{"compound": "Sn2CSi5", "space_group": "Cmm2", "system": "-1% uniaxial strain along [100]", "method": "GGA-PBEsol", "remark": "doubtful", "energy relative to the unstrained cell [meV/atom]": 0.577}
{"compound": "cubic CaTiO3", "space_group": "Pm-3m", "method": "optB88-vdW", "volume [Å³/atom]": 11.6, "experiment": "CaTiO3 (Pnma): volume 11.17 Å³/atom (diffraction)"}
{"compound": "Ge1 Si1", "space_group": "Ama2, No. 40", "system": "ε_[100] = +1.6%, uniaxial", "method": "GFN1-xTB (tight binding)", "volume [Å³/atom]": 23.3}
{"compound": "Al1 Ga1 In1 P3", "space_group": "P3m1, No. 156", "system": "+2.25% (112̄0) biaxial strain", "method": "HSE06@PBE", "theoretical smallest direct gap [eV]": 1.716}
{"compound": "Cr1 Ge2 Mn1", "space_group": "Fm3̄m, No. 225", "method": "DFT-LDA", "bulk modulus [GPa]": 191}
{"compound": "InGaTe2", "system": "sheet", "method": "GGA-PBE", "mean in-plane Young's modulus of the sheet [N/m]": 45.53}
{"compound": "Nb1 O10 Ti5", "space_group": "Amm2, No. 38", "method": "MACE-MPA-0 (machine-learned potential)", "shear modulus (Hill average) [GPa]": 32.71, "Young's modulus (Hill average) [GPa]": 91.09}
{"compound": "Ag1 Co2 Cu1", "space_group": "Cm, No. 8", "method": "GGA-PBEsol", "lattice constant a [Å]": 8.414, "lattice constant b [Å]": 2.585, "lattice constant c [Å]": 4.620, "density [g/cm³]": 9.707, "mean distance to the nearest neighbour [Å]": 2.469, "β of the conventional cell [°]": 99.92}
{"compound": "Ca1 Sc1 Se2 Te2 Y1", "space_group": "P2/m, No. 10", "method": "GGA-PBEsol", "formation energy [eV/atom]": -1.62}
{"compound": "IrCo2", "space_group": "P3m1", "method": "GGA-PBEsol", "density of states within about 0.4 eV of the Fermi level [states/eV per atom]": 1.155, "largest spin moment on one atom [μB]": 1.760}
{"compound": "Zn4SnS6", "space_group": "Cc", "method": "MACE-MPA-0 (machine-learned potential)", "volume [Å³/atom]": 22.7}
{"compound": "Ge2 Li1 Na1", "space_group": "C2, No. 5", "method": "PET-OMAD-S (machine-learned potential)", "shear modulus (Hill average) [GPa]": 12.13, "Young's modulus (Hill average) [GPa]": 32.36, "Poisson's ratio (Hill average)": 0.334, "longitudinal speed of sound in a polycrystal [km/s]": 3.668, "transverse speed of sound in a polycrystal [km/s]": 1.833, "elastic Debye temperature [K]": 225.0}
{"compound": "Ba1 O6 Sr1 Ti2", "space_group": "Cm, No. 8", "system": "(001) plane strained biaxially by +2%, remaining dimensions unchanged", "method": "MACE-MPA-0+D3(BJ) (machine-learned potential)", "energy relative to the unstrained cell [meV/atom]": 8.044, "mean in-plane stress, positive in tension [GPa]": 4.696}
{"compound": "TaRuO4", "space_group": "Cmmm", "method": "PET-OMat-S (machine-learned potential)", "remark": "without LO-TO splitting", "highest zone-center phonon [cm-1]": 704}
{"compound": "O3 Sn1 Zn1", "space_group": "C2/m, No. 12", "method": "HSE06@PBE", "theoretical smallest direct gap [eV]": 2.615, "experiment": "O3 Sn1 Zn1 (R-3): band gap 3.7 eV (powder, optical absorption)"}
{"compound": "Fe1 Ni5", "space_group": "P3̄m1, No. 164", "system": "pressure: 4 GPa", "method": "GGA-PBEsol", "magnetic moment [μB/atom]": 0.96}
{"compound": "S1 Se1 Zn2", "space_group": "P3m1, No. 156", "system": "ε_[112̄0] = -0.75%, uniaxial", "method": "GGA-PBE", "volume [Å³/atom]": 21.8}
{"compound": "C1 N5 Zr6", "space_group": "P2/m, No. 10", "system": "ε_[100] = +3.6%, uniaxial", "method": "PET-OMat-S (machine-learned potential)", "volume [Å³/atom]": 12.5}
{"compound": "Al3 Cr1", "space_group": "Pm3̄m, No. 221", "method": "MACE-MPA-0 (machine-learned potential)", "remark": "without LO-TO splitting", "highest zone-center phonon [cm-1]": 301}
{"compound": "Cd3 S2 Te1", "space_group": "P3m1, No. 156", "method": "Stillinger-Weber (force field)", "bulk modulus [GPa]": 53}
{"compound": "Cd1 Mg1 Te4 Zn2", "space_group": "Pmm2, No. 25", "system": "+4.5% [010] uniaxial strain, lateral dimensions fixed", "method": "MACE-MPA-0 (machine-learned potential)", "energy relative to the unstrained cell [meV/atom]": 12.06, "uniaxial stress, positive in tension [GPa]": 2.509}
{"compound": "C5 Ge1 Si4", "space_group": "Cm, No. 8", "system": "pressure: 8 GPa", "method": "HSE06@PBE", "theoretical band gap [eV]": 2.30}
{"compound": "C1 Ge1", "system": "freestanding sheet", "method": "PBE+D3", "remark": "without LO-TO splitting", "highest zone-center phonon [cm-1]": 823}
{"compound": "Fe2 Mn1 Pd4 Pt5", "space_group": "Pmm2, No. 25", "system": "ε_[010] = +1%, uniaxial", "method": "r²SCAN", "density of states within about 0.4 eV of the Fermi level [states/eV per atom]": 0.660, "spin polarisation near the Fermi level [%]": -19.79, "largest spin moment on one atom [μB]": 4.024}
{"compound": "La2 Mo1 Sb1 Se2", "space_group": "P4̄m2, No. 115", "method": "GGA-PBE", "volume [Å³/atom]": 26.6}
{"compound": "CuBiTe2", "space_group": "P3m1", "method": "HSE", "theoretical band gap [eV]": 0.00}
{"compound": "Cd1 Ge2 O6 Zn1", "space_group": "R3, No. 146", "method": "GGA-PBEsol", "volume [Å³/atom]": 10.6}
{"compound": "P2 Se3", "space_group": "P2₁/c, No. 14", "method": "PBE+D3(BJ)", "lowest optical phonon at the zone centre (negative if imaginary) [cm⁻¹]": 14.81}
{"compound": "WO3", "space_group": "Pm-3m", "method": "r²SCAN", "formation energy [eV/atom]": -2.27, "experiment": "formation enthalpy -843 kJ/mol, or -2.18 eV/atom (ReO3 type)"}
{"compound": "Pb3 Se1 Te2", "space_group": "C2/m, No. 12", "method": "HSEsol", "theoretical band gap [eV]": 0.98}
{"compound": "In2GeO2", "space_group": "C2/c", "method": "MACE-MPA-0 (machine-learned potential)", "formation energy [eV/atom]": -0.86}
{"compound": "Ge3C", "space_group": "P-6m2", "method": "PET-OMat-S (machine-learned potential)", "shear modulus (Hill average) [GPa]": 41.38, "Young's modulus (Hill average) [GPa]": 101.1, "elastic constant C11 [GPa]": 98.87, "elastic constant C12 [GPa]": 15.66, "elastic constant C13 [GPa]": 44.14, "elastic constant C33 [GPa]": 179.9}